Within r2SCAN+rVV10, a (230) slab of low-temperature Li$_{3}$AsO$_{4}$ is found to have a surface energy of 0.7 J/m².

Within HSE06, RbBaCuSnSe4 (space group I-4) is found to have a volume of 30 Å³ per atom.

Within r2SCAN, hexagonal Fe$_{2}$GaTe (space group P$\bar{6}$2m) is found to have a volume of 21 Å³ per atom.

orthorhombic YPb$_{2}$Ge (space group Cmcm) was studied in LDA, where its shear modulus equals 22 GPa and its Young's modulus equals 59 GPa.

Within r2SCAN, a (10$\bar{1}$7) slab of rhombohedral AlCrO$_{3}$ (space group R$\bar{3}$) is found to have a surface energy of 2.1 J/m².

Within r2SCAN, a (10$\bar{1}$2) slab of trigonal Fe$_{8}$Ga (space group P$\bar{3}$m1) is found to have a work function of 3.8 eV.

Within r2SCAN, GdTaO4 (space group C2/c) is found to have a lowest optical vibration at Γ of 65 cm⁻¹.

monoclinic Na$_{2}$CuVSe$_{4}$ (space group C2) was studied in r2SCAN+rVV10, where its calculated least direct gap equals 1.19 eV.

Within revTPSS, monoclinic Pd$_{5}$Pb$_{3}$ (space group C2/c) is found to have a volume of 18 Å³ per atom.

A (11$\bar{1}$) slab of monoclinic Co$_{7}$Ge (space group C2/m) was studied in r2SCAN, where its work function equals 4.8 eV.

Within r2SCAN+rVV10, Li2MgSnSe4 (space group P212121) is found to have a bulk modulus of 27 GPa.

BaY3Pt4 (space group Pmmn) was studied in r2SCAN, where its shear modulus equals 25 GPa and its Young's modulus equals 66 GPa.

The (001) surface of Ni45IrTe32 (space group Pm) was studied in r2SCAN, where its surface energy equals 0.3 J/m².

Within r2SCAN+rVV10, rhombohedral Ga$_{10}$Se$_{13}$ (space group R3) is found to have a volume of 27 Å³ per atom.

triclinic Li$_{10}$Mg$_{9}$Ta$_{4}$O$_{24}$ (space group P1) was studied in HSE06, where its calculated band gap equals 5.8 eV.

CsHf2Zr3N6 (space group P-3m1) was studied in r2SCAN, where its calculated band gap equals 0.0 eV.

Within r2SCAN, a neutral $\mathrm{v_{Ni}}$ center in monoclinic NiAsP (space group Cc) is found to have a change of the net moment by a vacancy of 0.00 μB.

hexagonal Co$_{3}$PtN (space group P6$_{3}$/mmc) was studied in r2SCAN, where its energy of the cheapest swap of two unlike atoms equals 1.45 eV.

Experimentally, AgAlS2 (P3m1) has a volume of 18.14 Å³/atom (diffraction). orthorhombic AgAlS$_{2}$ (space group Pna2$_{1}$) was studied in HSE06, where its volume equals 22 Å³ per atom.

Within derived from HSE06, and from the study of doping limits (r2SCAN+rVV10, against HSE06's band edges), SrLaInS4 (space group Pnma) is found to have a span between the two doping limits of 0.71 eV.

Within r2SCAN, tetragonal LaCo$_{2}$Al$_{9}$ (space group I4$_{1}$/amd) is found to have a density of 4.35 g/cm³, an energy above competing phases of 31 meV/atom, a cohesive energy of 4.20 eV/atom and a states at Fermi level of 0.46 per eV per atom.

Within r2SCAN+rVV10, monoclinic LiAgMgSnO$_{4}$ (space group P2$_{1}$/c) is found to have an energy of formation of -2.0 eV per atom.

Within r2SCAN, a (011) slab of orthorhombic RhCdSn (space group Fddd) (remark: on (011), next to Rh) is found to have a barrier to splitting adsorbed H2 in r2SCAN of 0.01 eV, a transition-state energy for splitting H2 in r2SCAN of -0.39 eV and an energy of H2's fragments side by side in r2SCAN of -0.56 eV.

Within PBEsol, cubic ThV$_{53}$ (space group Pm$\bar{3}$m) is found to have an energy of formation of 0.0 eV per atom.

KTa3MoSi8N16 (space group P-6m2) was studied in r2SCAN, where its energy of formation equals -1.2 eV per atom.

monoclinic MgCdGe$_{2}$N$_{4}$ (space group Pc) (against: water) was studied in G₀W₀@r2SCAN, where its calculated band gap by G0W0 equals 3.24 eV.

As measured, MgSe (phase not stated) has a formation enthalpy of -65.2 kcal/mol (298 K). Within r2SCAN+rVV10, monoclinic MgSe (space group P2/m) is found to have an energy of formation of -1.4 eV per atom.

Within r2SCAN+rVV10, monoclinic CaLu$_{2}$ZrSeS$_{5}$ (space group Cm) (anion: S) is found to have an energy of hydrolysis to H2S of -0.98 eV per H₂O.

Within r2SCAN, tetragonal Ir$_{2}$TaGa (space group P4/mmm) is found to have a net moment of 0.0 μB per atom.

Within r2SCAN+rVV10, monoclinic Li$_{12}$Ag$_{12}$Cu$_{10}$Te$_{3}$I$_{32}$ (space group P2) is found to have a density of 4.76 g/cm³, an energy above competing phases of 78 meV/atom, a cohesive energy of 2.76 eV/atom and a states at Fermi level of 0.17 per eV per atom.

The (103) surface of Pt2TlSi (space group Pmmn) was studied in PBEsol, where its surface energy equals 0.9 J/m².

A (120) slab of orthorhombic CuMg$_{4}$O$_{5}$ (space group Pnnm) was studied in r2SCAN+U, where its surface energy equals 1.2 J/m².